Computed values

double perovskite caesium silver indium bromide [Fm-3m, cubic] was studied in PET-OMAD-S (machine-learned potential), where its isotropic shear modulus μ (Hill approximation) equals 10.21 GPa, its Hill Young's modulus EH equals 27.17 GPa, its elastic stiffness coefficient c11 equals 44.51 GPa, its elastic stiffness coefficient c12 equals 17.96 GPa, its elastic stiffness coefficient c44 equals 8.55 GPa and its νH equals 0.331.
Al2PSb [P-4m2] (+2% uniaxial strain along [100]) was studied in PBE+D3(BJ), where its calculated smallest direct gap equals 0.517 eV.
antifluorite Na2Se [Fm-3m] (+3% biaxial strain in the (001) plane, other dimensions held) was studied in r2SCAN+D3(BJ), where its calculated energy gap equals 2.52 eV.
indium mononitride (InN) (at 1.5 GPa) was studied in PET-MAD-S 1.6 (machine-learned potential), where its mean atomic volume equals 15.4 Å³/atom. As measured, InN (P63mc) at ambient pressure has a volume of 15.39 Å³/atom (diffraction).
Within r2SCAN+D3(BJ), zinc-blende aluminum monophosphide (at 3 GPa) is found to have a mean atomic volume of 19.7 Å³/atom.
3C-carborundum (+2% uniaxial strain along [001], other dimensions held) was studied in DFT-PBEsol, where its mean nearest-neighbour distance equals 1.899 Å, its shortest Si nearest-neighbour distance equals 1.899 Å and its first-shell Si bond distance (max.) equals 1.899 Å.
Within DFT-PBEsol, ScRu [Pm-3m, cubic] (on the lattice of ScAg) is found to have a density of states N(E) averaged over approximately EF ± 0.2 eV of 1.193 states/eV per atom and a mean Fermi speed of 4.339 10⁵ m/s.
ScAlN2 [R-3m, rhombohedral] was studied in r2SCAN+rVV10, where its harmonic mean of the directional hole effective masses equals 0.473 m0.
Within GFN1-xTB (tight binding), gallium monophosphide (GaP) (+0.8% biaxial strain in the (001) plane) is found to have a strain-induced change in total energy of 0.933 meV/atom and an average in-plane stress (tensile positive) of 0.827 GPa.
SrIr2 [Fd-3m, cubic] was studied in vdW-DF2, where its density of states N(E) averaged over approximately EF ± 0.2 eV equals 1.160 states/eV per atom.
Within DFT (LDA), Heusler ScPd2Ga is found to have a mean atomic volume of 15.1 Å³/atom. Experimentally, it has a volume of 15.97 Å³/atom (diffraction).
Within DFT-PBE, hcp yttrium is found to have a frequency of the lowest Γ-point optical mode (negative values denote imaginary frequencies) of 87.55 cm⁻¹.
Within GW (G0W0@PBE), naquite (iron monosilicide) (at 12 GPa) (remark: doubtful) is found to have a calculated smallest direct gap of 0.183 eV. Experimentally, FeSi (cubic FeSi (B20), P213) at ambient pressure has a smallest direct gap of 0.07 eV (single crystal, 7 K, spectroscopic ellipsometry).
Within DFT-PBEsol, TaRuN [P4/nmm] is found to have a bulk elastic modulus of 321 GPa.
Within DFT-PBEsol, Ba3Zn2Cd [P-3m1] is found to have a mean atomic volume of 33.2 Å³/atom.
Ta2NbCN2 [P3m1, trigonal] was studied in SevenNet-0 (machine-learned potential), where its bulk elastic modulus equals 283 GPa.